First-principles data

Crystal  Symmetry  measured  Theory  Result
Mg10Mn3O16  C2/m, monoclinic  -  r²SCAN+U  average volume per atom 9.9 Å^3/atom
ZrPd3  I4/mmm, tetragonal  ZrPd3 (P63/mmc): formation enthalpy -338 kJ/mol  r2SCAN meta-GGA  ΔE_f -0.79 eV per atom
BeReON2H  R3m, rhombohedral  -  HSE06 hybrid DFT  calculated smallest direct gap 2.87 eV
CsY16Ni14Bi14Te4  Pm, monoclinic  -  r²SCAN+rVV10  average volume per atom 25.2 Å^3/atom